crystal, space group, case, theory, remark, result, lab value
Zn6Se5Te, #156, -, revPBE, -, direction-averaged hole mass mh (harmonic mean) 0.294 m₀, -
wurtzite SiGe, #186, -, DFT-PBEsol, -, heat of formation 0.03 eV per atom, -
Sn2SSe, #166, "ordering with R-3m symmetry, 12% of pairs unlike", PET-OMAD-S (machine-learned potential), -, volume per atom 24.9 A^3/atom, -
CSi7, #38, -, DFT-r2SCAN, -, volume per atom 17.4 A^3/atom, -
rutile (TiO2), -, "(100) plane strained biaxially by +3%, remaining dimensions unchanged", rigid-ion Morse (force field), -, lowest q = 0 optical phonon frequency ν_opt (minus sign if imaginary) 208.3 cm⁻¹, -
FePtNi, #156, +2% (0001) biaxial strain, DFT-PBEsol, -, unit-cell edge length a 2.693 Å; cell length c 6.162 Å; calculated density 13.28 g/cc; avg. NN distance rNN 2.504 Å; smallest first-neighbour distance of nickel 2.438 Å; longest Ni bond length in the first coordination shell 2.693 Å, -
RuCoSi2Sb2, #160, -0.5% (0001) biaxial strain, DFT-PBEsol, -, electronic density of states near the Fermi level (within about 0.2 eV) 0.316 states/eV per atom; strain energy Es 0.223 meV per atom; average in-plane stress (σxx + σyy)/2 (tensile > 0) -0.403 GPa, -
Y4As2O3, P-6m2, -, DFT-r2SCAN, -, calculated density 5.356 g/cc; avg. NN distance rNN 2.448 Å; unit-cell edge length a 7.227 Å; cell length c 3.794 Å; mean distance d_avg of the 4 nearest atoms from the O site 2.409 Å, -
TiCo, #221, -, DFT-PBEsol, not the ground state, bulk elastic modulus 177 GPa, bulk modulus = 154 GPa
Pt3SSe5, #156, -, rev-vdW-DF2, doubtful: it includes the strain energy of another functional's geometry, heat of formation -0.37 eV per atom, -
PbSnSb2, R3m, -, MACE-MPA-0 (machine-learned potential), without LO-TO splitting, highest phonon wavenumber at q = 0 (without LO–TO splitting) 108 cm⁻¹, -
Bi2YAlO6, #123, -, LAK, doubtful: it includes the strain energy of another functional's geometry, heat of formation -2.00 eV per atom, -
Li2SrGeS4, #121, -1.6% (001) biaxial strain, GLLB-SC, -, direction-averaged hole mass mh (harmonic mean) 0.871 m₀, -
Ba2OTe, #166, -, DFT-PBE, -, volume per atom 31.7 A^3/atom, "Ba2OTe (P4/nmm): volume = 31.49 Å³/atom (200 K, diffraction)"
SnSiGe2O8, P2/m, +3.38% shear strain between [001] and [010], HSE06@PBE, -, computed lowest direct bandgap 3.199 eV, -
AuGaSe2, #156, -, revPBE, doubtful: it includes the strain energy of another functional's geometry, heat of formation -0.22 eV per atom, -